Task: estimate the LDA result for rhombohedral ordered Mg₀.₅Cd₀.₅O (No. 160) (at 4 GPa).
Answer: lowest optical phonon at the zone centre (negative if imaginary) 74.69 cm⁻¹

Task: estimate the PBEsol result for tetragonal CrVMoTaC₂ (No. 99) (+2% uniaxial strain along [110]).
Answer: lowest optical phonon at the zone centre (negative if imaginary) 140.0 cm⁻¹

Experiment gives unstrained Sn (beta-Sn, body-centred tetragonal, I41/amd) a highest zone-centre phonon of 125.1 cm⁻¹ (300 K, Raman scattering).
Q: What does HSE06 give for beta-Sn (+1.5% uniaxial strain along [100]) (remark: without LO-TO splitting)?
A: The highest zone-center phonon is 128 cm-1.

Q: What does PBEsol give for tetragonal GaAlY₂O₄S₂ (No. 107)?
A: The volume is 14.8 Å³/atom.

Q: What does MGGAC give for XeBr2 (I4/mmm) (remark: doubtful)?
A: The electron effective mass is 1.09 m_e.

Q: What does HSE06 give for Fe2PtPd (P4/mmm) (+2.4% biaxial strain in the (001) plane)?
A: The density of states within about 0.2 eV of the Fermi level is 0.355 states/eV per atom, the spin polarisation near the Fermi level is -55.03 %, the largest spin moment on one atom is 3.553 μB, the energy relative to the unstrained cell is 3.485 meV/atom and the mean in-plane stress, positive in tension is 2.322 GPa.

Task: estimate the r2SCAN+D3(BJ) result for alpha-Bi₂SeO₅ (No. 39).
Answer: lowest optical phonon at the zone centre (negative if imaginary) 16.20 cm⁻¹

Q: What does rVV10 give for Nb2O2IBr3 (P1) (+3% uniaxial strain along [010])?
A: The lowest optical phonon at the zone centre (negative if imaginary) is 61.07 cm⁻¹.

Q: What does r2SCAN give for MnCo2Al4 (R-3m) (remark: not the ground state)?
A: The lowest optical phonon at the zone centre (negative if imaginary) is 150.1 cm⁻¹.

Q: What does PBEsol give for Zr2Si2TeSe (P4mm) (-1% biaxial strain in the (110) plane)?
A: The density of states within about 0.2 eV of the Fermi level is 0.094 states/eV per atom, the energy relative to the unstrained cell is 2.797 meV/atom and the mean in-plane stress, positive in tension is -2.309 GPa.

Q: What does HSE06 give for trigonal MoSiGe (No. 153) (-0.75% biaxial strain in the (0001) plane) (remark: without LO-TO splitting)?
A: The highest zone-center phonon is 368 cm-1.

Q: What does r2SCAN+SOC give for NbWSiC3 (P3m1) (+1.6% biaxial strain in the (10-10) plane, other dimensions held)?
A: The density of states within about 0.2 eV of the Fermi level is 0.413 states/eV per atom, the energy relative to the unstrained cell is 10.56 meV/atom and the mean in-plane stress, positive in tension is 8.255 GPa.

Task: estimate the DD-r2SCANH result for rhombohedral CdMgSeTe (No. 160) (on the lattice of MgZnSeTe).
Answer: computed smallest direct gap 2.596 eV

Q: What does rMS-RPBEl give for monoclinic InK₂Br₅ (No. 5)?
A: The formation energy is -1.34 eV/atom.

Task: estimate the HISS result for cubic GaAlY₆N₂ (No. 225).
Answer: density of states within about 0.2 eV of the Fermi level 0.348 states/eV per atom

Q: What does r2SCAN give for trigonal Cu₂Pt (No. 164)?
A: The volume is 13.0 Å³/atom.